Simulation summary

When GaAl₅P₃As₃ (P3m1, #156) (+2% biaxial strain in the (0001) plane, other dimensions held) is calculated with PBE0@PBE, the calculated Eg (direct) is 2.717 eV.

We ran HSE06+D3(BJ)-ATM on HfSn₃O₈ (P4̄m2, #115) and found that its calculated Eg (direct) is 2.659 eV.

When BaPbAsBr (Pmm2) is calculated with GW (G0W0@PBE), the calculated Eg (direct) is 1.883 eV.

We ran HSE06@PBE on YAlO₃ (R32, #155) and found that its calculated Eg (direct) is 6.164 eV.

We ran HSE06@PBE on SnBi₂Sb₂Te₇ (P3̄m1, #164) (at 1 GPa) (remark: doubtful: the step to a band edge, which was taken from another method's bands, may not hold here) and found that its calculated Eg (direct) is 0.241 eV.

When ZrSi₅N₈ (I4̄, #82) (+1.5% biaxial strain in the (001) plane) is calculated with HSE06@PBE (remark: doubtful: the step to a band edge, which was taken from another method's bands, may not hold here), the calculated Eg (direct) is 4.731 eV.

When L21 VFe₂Al is calculated with HSEsol, the calculated Eg (direct) is 1.341 eV.

We ran GW (G0W0@PBE) on Janus SnSSe (P3m1, #156) (-2.4% biaxial strain in the (0001) plane) and found that its calculated Eg (direct) is 2.036 eV.

We ran r²SCANh on Bi₄AsO₄I (C2/m, #12) (-1.5% uniaxial strain along [001]) and found that its calculated Eg (direct) is 1.064 eV.

When TeSMo₂O₁₂ (I4mm, #107) is calculated with HSE06@PBE, the calculated Eg (direct) is 2.817 eV.

We ran GW (G0W0@PBE) on ordered AlP₀.₅As₀.₅ (R3m, #160) (-1.2% biaxial strain in the (11-20) plane) and found that its calculated Eg (direct) is 2.896 eV.

We ran LDA on MgGe2TiO5 (P3m1) (on the lattice of MgGe2HfO5) (remark: doubtful: the smearing may have much effect on the result) and found that its calculated Eg (direct) is 0.320 eV.

When K2NiF4-type Ba₂SnO₄ is calculated with PBE0@PBE, the calculated Eg (direct) is 5.492 eV.

When GaAl₂P₃ (P3m1, #156) is calculated with r²SCAN+D3(BJ), the calculated Eg (direct) is 2.605 eV.

When CsBa2AsCl2 (P-6m2) (+0.75% uniaxial strain along [11-20]) is calculated with GW (G0W0@PBE), the calculated Eg (direct) is 1.761 eV.

When MgZnO2 (C2/m) is calculated with PBE0, the calculated Eg (direct) is 4.596 eV. Measurements on MgZnO2 (alloy, P63mc) find a band gap of 4.5 eV (film).

We ran LDA on Ba3SrO4 (Pm-3m) (+0.75% shear strain between [110] and [001]) and found that its calculated Eg (direct) is 1.784 eV.

We ran HSE06@PBE on ordered BeI₁.₂₅Br₀.₇₅ (P1, #1) (-0.5% biaxial strain in the (001) plane) and found that its calculated Eg (direct) is 5.376 eV.

When a freestanding sheet of ordered GaSe₀.₂₅S₀.₇₅ (+0.8% uniaxial strain in its plane, at right angles to a shortest lattice vector) is calculated with HSE06@PBE, the calculated Eg (direct) is 3.154 eV.

We ran HSE06@PBE on ordered PbSe₀.₅Te₀.₅ (P4̄m2, #115) and found that its calculated Eg (direct) is 1.111 eV. When PbSe0.5Te0.5 (alloy, Fm-3m) is measured, the band gap is 0.3 eV (300 K, optical gap).

When α-Ge₃N₄ (-0.5% biaxial strain in the (0001) plane) is calculated with LDA, the calculated Eg (direct) is 2.624 eV.

We ran B3LYP on CuAlTe₂ (P3m1, #156) (at 4 GPa) and found that its calculated Eg (direct) is 0.694 eV. In the lab, CuAlTe2 (chalcopyrite, I-42d) at ambient pressure shows a band gap of 2.06 eV (300 K).

When AlInGa6As8 (I-42m) (+1% uniaxial strain along [100], other dimensions held) is calculated with HSE06@PBE, the calculated Eg (direct) is 1.346 eV.

We ran PBE on Li₃Bi (Fm3̄m, #225) (at 2 GPa) and found that its calculated Eg (direct) is 1.214 eV.

We ran r2SCAN on Lu₂ScAlO₆ (I4/m, #87) and found that its calculated Eg (direct) is 4.161 eV.

When MgCdSn2O6 (R3) (at 16 GPa) is calculated with revPBE, the calculated Eg (direct) is 2.251 eV.

When ordered Cd₀.₈Zn₀.₂S (Imm2, #44) is calculated with PBE, the calculated Eg (direct) is 1.141 eV.

We ran PBE0 on MgF2 (Imma) (started as Imma) and found that its calculated Eg (direct) is 9.338 eV. When MgF2 (P42/mnm) is measured, the band gap is 12.0 eV.

When Sc₂GaAlN₄ (R3m, #160) (at 9 GPa) is calculated with LDA, the calculated Eg (direct) is 1.273 eV.

We ran PBE0 on tetragonal PbTiO₃ (+1.6% biaxial strain in the (110) plane, other dimensions held) and found that its calculated Eg (direct) is 4.518 eV.

When cubic BaSnO3 (Pm-3m) is calculated with HSEsol, the calculated Eg (direct) is 2.882 eV. In experiments on BaSnO3 (Pm-3m), the smallest direct gap is 3.57 eV (cubic perovskite, single crystal, 300 K, STEM-EELS).

When B1 ZnS is calculated with r2SCAN (remark: doubtful: the gap is so narrow that the bands may be crossed or inverted), the calculated Eg (direct) is 2.763 eV. In the lab, ZnS (sphalerite, F-43m) shows a band gap of 3.6 eV.